Sr2SnRuO6 (I4/m); LDA; cell volume per atom 12.4 Å³/atom
monoclinic Ge1 Si7 (Cm, monoclinic), initial space group Cm; r2SCAN (remark: doubtful: it includes the strain energy of another functional's geometry); total energy with respect to the P1 structure -0.12 meV/atom
orthorhombic La3 O7 Ta1 (Cmmm, orthorhombic), -1% (001) biaxial strain; PBE; cell volume per atom 15.4 Å³/atom
monoclinic Ni1 Pt1 Si4 Ti2 (Pm, monoclinic), +1% (001) biaxial strain; PBEsol; theoretical bandgap 0.00 eV
orthorhombic Nd4 O8 Pb1 Sr1 (Amm2, orthorhombic); HSE06; theoretical bandgap 3.97 eV
tetragonal Ge1 N8 Si5 (I-4, tetragonal), -0.8% (001) biaxial strain; PBE; E_strain 1.434 meV/atom; average in-plane normal stress (+ tensile, − compressive) -2.734 GPa
Hg3As2 (Pn-3m); PBEsol; DOS within ~0.2 eV of E_F 0.423 states/eV per atom
KLuS2 (R-3m); PBEsol; conduction-band effective mass 0.49 m₀
trigonal Mo7 N8 W1 (P3m1, trigonal), +0.5% (0001) biaxial strain; r2SCAN; (0001) out-of-plane strain -0.309 %
monoclinic Fe1 Li1 S2 (C2/m, monoclinic); PET-OMat-S (machine-learned potential); cell volume per atom 14.2 Å³/atom
cubic Co1 Si1 V1 (F-43m, cubic), +1% (001) biaxial strain; LDA; theoretical bandgap 0.45 eV
monoclinic S3 Sb4 Se3 (Pm, monoclinic), +1.2% (001) biaxial strain; PBE+D3(BJ); cell length a 11.26 Å; b lattice parameter 3.962 Å; lattice parameter c 11.28 Å; ρ 5.412 g/cm³; mean nearest-neighbour (NN) spacing 2.608 Å; smallest first-neighbour distance of antimony 2.492 Å
Co (Fm-3m); PBE; cell volume per atom 10.9 Å³/atom; vs observed: volume = 11.13 Å³/atom (291 K, diffraction)
rhombohedral Al1 Cu1 O6 Ti2 (R3, rhombohedral), uniaxial strain ε = -2% along [1-100]; MACE-MPA-0+D3(BJ) (machine-learned potential) (remark: without LO-TO splitting); highest phonon wavenumber at q = 0 (without LO–TO splitting) 704 1/cm
trigonal Rh3 Si2 (P-3m1, trigonal), -1.5% (10-10) biaxial strain; PBEsol; DOS within ~0.2 eV of E_F 0.235 states/eV per atom; E_strain 6.608 meV/atom; average in-plane normal stress (+ tensile, − compressive) -5.040 GPa
Mo2 S1 Se3, two-dimensional structure, under an in-plane biaxial strain of -1.6%; r2SCAN (remark: doubtful); ionisation energy 5.78 eV
TiPd (R-3m); SCAN; Fermi-surface average of v_F 3.067 10⁵ m/s
rhombohedral Co3 Ni3 Pd1 (R3, rhombohedral); revPBE; formation energy 0.04 eV atom⁻¹
rhombohedral Al1 As1 In1 Sb1 (R3m, rhombohedral); PBE (remark: without LO-TO splitting); highest phonon wavenumber at q = 0 (without LO–TO splitting) 331 1/cm
trigonal Ba1 Ga1 Ge1 H1 (P3m1, trigonal), lattice fixed to that of SrGaGeH; PBEsol; elastic constant C44 58.73 GPa; Hill-averaged Poisson ratio 0.226; polycrystalline longitudinal sound velocity 4.711 km/s; transverse wave speed c_T in a polycrystalline solid 2.804 km/s; θ_D from elastic constants 347.8 K
trigonal C8 Pb1 Si7 (P3m1, trigonal), +1.5% axial strain along [0001] at fixed cross-section; GFN1-xTB (tight binding); E_strain 3.362 meV/atom; uniaxial stress (tension positive) 5.953 GPa
tetragonal C2 Mo1 Si1 (P-4m2, tetragonal), +3% (001) biaxial strain; r2SCAN; DOS within ~0.2 eV of E_F 0.655 states/eV per atom; Fermi-surface average of v_F 3.933 10⁵ m/s; average in-plane normal stress (+ tensile, − compressive) 7.964 GPa
hexagonal Ni2Si; PBE; cell volume per atom 11.0 Å³/atom; vs observed: volume = 10.51 Å³/atom (diffraction)
tetragonal Co1 Pd1 (P4/mmm, tetragonal), AFM, alternating (001) planes; PBE; DOS within ~0.4 eV of E_F 1.460 states/eV per atom; largest atomic spin magnetic moment 1.963 μ_B; energy relative to the ferromagnetically initialized state 59.71 meV per Co atom; vs observed: Co0.5Pd0.5 (alloy, Fm-3m): ordered moment = 1.97 μB (for Co, magnetic diffuse neutron scattering)